First-principles data

CLaN2O2Sc (P3m1, no. 156) | PBEsol | lowest optical phonon at the zone centre (negative if imaginary): 124.1 cm⁻¹ | mean electronic relative permittivity: 4.671 | long-wavelength refractive index (mean over directions): 2.161 | birefringence (extraordinary less ordinary index): 0.370
Co2InTa (Fm-3m, no. 225) | LDA | density of states within about 0.2 eV of the Fermi level: 0.940 states/eV per atom | mean Fermi velocity: 2.127 10⁵ m/s | spin polarisation near the Fermi level: -15.02 % | largest spin moment on one atom: 0.673 μB
BaHfBi2 (R-3m) | SCAN | density of states within about 0.2 eV of the Fermi level: 0.217 states/eV per atom | mean Fermi velocity: 5.770 10⁵ m/s
B2Mo (Pmmn, no. 59) | r²SCAN | density: 6.822 g/cm³ | mean distance to the nearest neighbour: 1.954 Å | lattice constant a: 2.923 Å | lattice constant b: 4.635 Å | lattice constant c: 4.225 Å | mean distance from the Mo site to its 8 nearest neighbours: 2.308 Å [experiment: B2Mo (phase not stated): density = 7.8 g/cm³]
AuO4Sb (C2/c, no. 15) | rVV10 | elastic Debye temperature: 227.7 K
Cu3Pd3V2 (C222, no. 21) | MACE-MPA-0 (machine-learned potential) (remark: not the ground state; doubtful: the cell and its end members may not have kept one structure) | energy of mixing from VPd3 and VCu3 in the I4/mmm structure: -66.41 meV/atom
ordered Sn0.2Ge0.4Si0.4 (R3m, no. 160) | vdW-DF3-opt1 | density of states within about 0.2 eV of the Fermi level: 0.030 states/eV per atom
F6Li2MoNa (R-3, no. 148), uniaxial strain ∥ [0001]: +3%, transverse dimensions constant | HSE06 (remark: doubtful: two programs disagree under PBEsol) | longest distance from F to its first shell of neighbours: 2.497 Å
Cu2In (Cmcm, no. 63), external pressure of 8 GPa | HISS (remark: without LO-TO splitting) | highest zone-center phonon: 226 cm-1
MgO6Ta2 (C2/m, no. 12) | PBEsol | lowest optical phonon at the zone centre (negative if imaginary): -93.76 cm⁻¹ | mean electronic relative permittivity: 4.161 | long-wavelength refractive index (mean over directions): 2.040 [experiment: MgO6Ta2 (P42/mnm): refractive index = 2.07 (in the basal plane, direct focusing in a polarizing microscope)]
BaSrF2 (C2/m) | optPBE-vdW | volume: 28.9 Å³/atom
Fr2Rb2Cu3AgTe4 (Cm) | PBEsol | hole mass (harmonic mean over directions): 0.139 m_e | shear modulus (Hill average): 17.75 GPa | Young's modulus (Hill average): 44.71 GPa | highest zone-centre vibration of the computed cell: 191.4 cm⁻¹ | energy of mixing from FrRbAg2Te2 and FrRbCu2Te2 in the P-3m1 structure: 9.330 meV/atom | Poisson's ratio (Hill average): 0.260
B3 OZn | PBEsol | volume: 11.8 Å³/atom [experiment: OZn (P63mc): volume = 11.90 Å³/atom (293 K, diffraction)]
F6SrZr (Cmme, no. 67) | PBEsol | theoretical band gap: 6.54 eV
CoNiSc2Zn2Zr2 (I4mm, no. 107) | PBEsol | longitudinal speed of sound in a polycrystal: 5.043 km/s | transverse speed of sound in a polycrystal: 2.516 km/s | elastic Debye temperature: 329.3 K
ordered Sn0.25Si0.25Ge0.5 (P3m1, no. 156), (0001) in-plane biaxial strain of +2% | HLE17 (remark: doubtful: the k-mesh, or the interpolation on it, may be too coarse) | density of states within about 0.2 eV of the Fermi level: 0.043 states/eV per atom
SSe2TeZn4 (I-42m, no. 121) | PBEsol | hole mass (harmonic mean over directions): 0.259 m_e | shear modulus (Hill average): 28.78 GPa | Young's modulus (Hill average): 75.03 GPa | elastic constant C11: 87.79 GPa | elastic constant C12: 51.27 GPa
ScInN2 (Pmmn), at 2 GPa | r²SCAN (remark: without LO-TO splitting) | highest zone-center phonon: 590 cm-1
AlCNbSc2 (P4/mmm, no. 123), at the lattice parameters of Sc2ZrAlC | MS1 | density of states within about 0.2 eV of the Fermi level: 0.567 states/eV per atom
La2MnRu3 (R-3m, no. 166) | r²SCAN | density of states within about 0.2 eV of the Fermi level: 0.799 states/eV per atom | spin polarisation near the Fermi level: -19.97 % | largest spin moment on one atom: 3.843 μB
Cl3HgILi2 (P1, no. 1) | rev-vdW-DF2 | electron effective mass: 0.50 m_e
AgNi2VS4 (P-42m), -1.2% uniaxial strain along [110] | PBEsol+SOC | density of states within about 0.2 eV of the Fermi level: 0.805 states/eV per atom | largest spin moment on one atom: 0.510 μB | largest orbital moment on one atom, in size: 0.060 μB
BaO10Si2Sr5 (Fmm2, no. 42) | PBEsol | electron effective mass: 0.41 m_e
As2BaZr2 (I4/mmm, no. 139) | r²SCAN | density: 5.823 g/cm³ | mean distance to the nearest neighbour: 2.915 Å | lattice constant a: 4.380 Å | lattice constant c: 13.96 Å | mean distance from the Zr site to its 4 nearest neighbours: 2.744 Å